At the r2SCAN level, tetragonal LiF [P4/mmm, No. 123] shows a V/N of 12.6 A^3/atom. Experimentally, LiF (Fm-3m) has a volume of 8.17 Å³/atom (diffraction). At the r2SCAN level, SrCa2Mg6N6 [P-31m] shows a net magnetic moment μ of 0.00 μB per atom. According to r2SCAN, CsCl-type MgRh [Pm-3m] has a V/N of 14.8 A^3/atom. In experiments on it, the volume is 14.88 Å³/atom (diffraction). At the HSE06 level, monoclinic LuTiO3I [C2/m, No. 12] shows a calculated direct gap E_g^dir of 2.89 eV. According to HSE06, orthorhombic SrIBr [Pbcm, No. 57] has a calculated energy band gap of 4.82 eV. Measurements on SrIBr (Pnma) find an optical gap of 5.7 eV (78 K). According to r2SCAN, monoclinic RbCl5 [Cm, No. 8] has an optical dielectric constant of 3.49. According to r²SCAN+rVV10, RbPt2Se3 [R-3m] has an ε(0) of 10.5. According to r²SCAN+rVV10, trigonal Ba(BF4)F [P3, No. 143] has a net magnetic moment μ of 0.00 μB per atom. According to r2SCAN, BiSn2Te2 [I4/mmm] has a V/N of 32.7 A^3/atom. At the r2SCAN level, tetragonal SrCd2Ge2 [I4/mmm, No. 139] shows an enthalpy of formation of -0.36 eV per atom. At the PBEsol with the coupling to phonons level, Na2CdPb [F-43m] shows a Sommerfeld constant γ of 1.94 mJ/(mol K²). According to r2SCAN, orthorhombic BaAu [Cmcm, No. 63] has a net magnetic moment μ of 0.00 μB per atom. At the PBEsol level, trigonal LiAg2 [P-3m1, No. 164] shows an electrical resistivity due to phonon scattering at room temperature along the least resistive direction of 3.15 μΩ·cm, a ratio of the resistivity along the least conductive direction to that along the most conductive of 2.49 and a line resistivity at 8 nm linewidth and 300 K (square cross-section) of 9.6 μΩ·cm. According to HSE06, kesterite Ag2ZnGeSe4 has a calculated energy band gap of 1.28 eV. At the r2SCAN level, trigonal NaIrS2 [P-3m1, No. 164] shows an optical dielectric constant of 8.51. According to r²SCAN+rVV10, clinocervantite (SbO2) has a density of 6.72 g cm⁻³, a formation energy ΔE_cp relative to the most competing phases of -92 meV atom⁻¹ and an energy of cohesion of 4.40 eV per atom. Measurements on SbO2 (phase not stated) find a density of 6.643 g/cm³ (powder, specific gravity, heated for 42 h) and a cohesive energy of 4.1853 eV per atom (0 K).